Ga₄AlP₄Sb [Cm] by GGA-PBEsol => CBM effective mass 0.26 m_0
Hf₅Ru₄Co [P4/mmm], (110) facet, 9.1-Å-thick slab by r²SCAN => surface formation energy 2.35 J/m2
YMn2PN [Cmcm], (100) surface, 5.4 Å film by GGA-PBEsol => magnetic moment 0.59 μB per atom
SrCuMnSe₃ [P2₁/m], (010) facet, 5.9-Å-thick slab by BEEF-vdW (remark: doubtful: it includes the strain energy of another functional's geometry) => surface formation energy 0.49 J/m2
MgMn2Rh3 [P4/mmm], (110) surface, 8.5 Å film by r2SCAN+rVV10 => electron work function 4.51 eV
Zr₂TiNi [P4mm], (110) facet, 6.5-Å-thick slab by vdW-DF3-opt2 => D(E) averaged from about 0.2 eV below to about 0.2 eV above E_F 1.500 states/eV per atom
orthorhombic CuGeO3 [Pmma], Pb substituting for Ge, 1 in 8 by r2SCAN+rVV10 (remark: not the ground state) => total spin magnetic moment of the cell 8 Bohr magnetons, largest atomic spin magnetic moment 0.715 Bohr magnetons
La₃Au₈Al₃ [P1̄], V_La× (8-fold site), 28-atom supercell, referenced to the pure elements by GGA-PBEsol => formation enthalpy 3.51 eV
Sn5S6 [C2/m] by HISS => calculated direct gap E_g,dir 1.164 eV
1T-VSe₂, Cd_V, sublattice concentration 1/9 by rVV10 => D(E) averaged from about 0.4 eV below to about 0.4 eV above E_F 0.729 states/eV per atom
Ba₂Pt₃ZnSi₄ [C222], Sr_Ba, sublattice concentration 1/6 by r²SCAN => substitution energy -0.45 eV
Fe₂Pt₂PdNi₃ [P4mm], V_Ni× (next to 4 Fe, 4 Ni and 4 Pt), 32-atom supercell by rev-vdW-DF2 => D(E) averaged from about 0.4 eV below to about 0.4 eV above E_F 1.022 states/eV per atom, electron spin polarization in an energy window around E_F -55.14 %, total spin magnetic moment of the cell 35.11 Bohr magnetons, largest atomic spin magnetic moment 3.036 Bohr magnetons
Mg₃ZnSe₄ [P4̄3m] by r²SCAN => formation enthalpy -1.30 eV atom⁻¹
tetragonal Rh₂CoSb by optPBE-vdW => D(E) averaged from about 0.4 eV below to about 0.4 eV above E_F 0.736 states/eV per atom, electron spin polarization in an energy window around E_F -37.08 %, largest atomic spin magnetic moment 1.608 Bohr magnetons; vs measured: ordered moment = 2.24 μB (tetragonal D022 Heusler, single crystal, for Co, 10 K, single-crystal neutron diffraction)
PdAu₄Ag₃ [I4/mmm], (100) facet, 6.1-Å-thick slab by r²SCAN => surface formation energy 1.14 J/m2
Cu₂SiS₃ [Cmc2₁], (100) facet, 16.2-Å-thick slab by HSE => E_vac − E_CBM 3.17 eV
Cs2RuO2Cl4 [I4/mmm], (100) surface, 3.6 Å film by GGA-PBEsol => valence band maximum below the vacuum level 6.17 eV
LaFe2Si [R3m], (11-20) surface, 5.9 Å film by GGA-PBEsol => surface formation energy 1.85 J/m2
TaV2N3 [R32] by LAK => D(E) averaged from about 0.4 eV below to about 0.4 eV above E_F 0.106 states/eV per atom, alloy formation enthalpy from the P6̄m2 parent compounds TaN and VN 10.74 meV atom⁻¹
Ca₂Au₈Sn [P1̄], V_Au× (next to 4 Au and 2 Sn), 33-atom supercell, referenced to the pure elements by HSE (remark: doubtful: it includes the strain energy of another functional's geometry) => formation enthalpy 0.79 eV
La₃Ir₂ [R3̄] by rev-vdW-DF2 => D(E) averaged from about 0.4 eV below to about 0.4 eV above E_F 0.771 states/eV per atom
TlCoBiCl₆ [P312], (112̄0) facet, 13.4-Å-thick slab by HSE => valence band maximum below the vacuum level 7.48 eV
Sr2ZnPBi [P21/m] by N12 => B_0 33 GPa
Ga3AlN4 [Pmm2], neutral Ga-on-Al antisite, 32-atom cell by HSE => calculated widest gap in the density of states around E_F 3.464 eV, calculated occupied-unoccupied gap 3.464 eV; vs measured: Al0.25Ga0.75N (alloy, amorphous): optical gap = 4.1 eV (film, from transmission cutoff near 300 nm, UV-visible transmission)